Simulation summary

BaSe<sub>3</sub>Y<sub>2</sub> (space group P-3m1, no. 164), 33% unlike-species pairs, P3m1 ordering / SevenNet-0 (machine-learned potential) / volume: 28.2 Å³ per atom
NbO (space group Pm-3m, no. 221), uniaxial strain ε = +1.5% along [111] / DFT (PBEsol) / volume: 12.3 Å³ per atom [experiment: unstrained NbO (Pm-3m): volume 12.44 Å³/atom (diffraction)]
B35 FeGe / HSEsol / density of states within about 0.2 eV of the Fermi level: 0.316 states/eV per atom / spin polarisation near the Fermi level: -10.17 % / largest spin moment on one atom: 2.812 μB [experiment: ordered moment 1.5 μB (B35-type hexagonal kagome (CoSn type), single crystal, for Fe, neutron scattering)]
Hf<sub>6</sub>Pb<sub>2</sub>Rh (space group P-62m, no. 189), uniaxial strain ∥ [0001]: +2%, transverse dimensions constant / DFT (r2SCAN) / mean distance to the nearest neighbour: 2.870 Å / shortest distance from Hf to its first shell of neighbours: 2.648 Å / longest distance from Hf to its first shell of neighbours: 3.560 Å
CO2 (space group Pbcn) / r2SCAN+D3(BJ) (remark: doubtful) / hole mass (harmonic mean over directions): 3.277 m_e
Sn2H2Cl4 (space group P21/c) / B3PW91 / calculated smallest direct gap: 4.702 eV
AgCo<sub>3</sub>Ru<sub>3</sub> (space group I4mm, no. 107) / PET-OMat-S (machine-learned potential) / volume: 13.2 Å³ per atom
AgAlLaY (space group P4mm, no. 99) / PET-OMat-S (machine-learned potential) / energy of formation: -0.36 eV per atom
CeCoIrSi<sub>2</sub> (space group I-4m2, no. 119) / DFT-LDA / energy of formation: -0.90 eV per atom
rocksalt InSe, under an applied pressure of 1.5 GPa / DFT (r2SCAN) / bulk modulus: 65 GPa [experiment: InSe (rock-salt, Fm-3m): bulk modulus 51.2 GPa (high-pressure phase, equation of state extrapolated to zero pressure, powder XRD)]
2H-Se<sub>2</sub>Ta (space group P6<sub>3</sub>/mmc, no. 194), uniaxial strain ε = -2.4% along [1-100] / r2SCAN+D3(BJ) / volume: 22.0 Å³ per atom [experiment: unstrained Se2Ta (P63/mmc): volume 21.58 Å³/atom (diffraction)]
Hf3SbN (space group Pm-3m) / TM / density of states within about 0.2 eV of the Fermi level: 1.328 states/eV per atom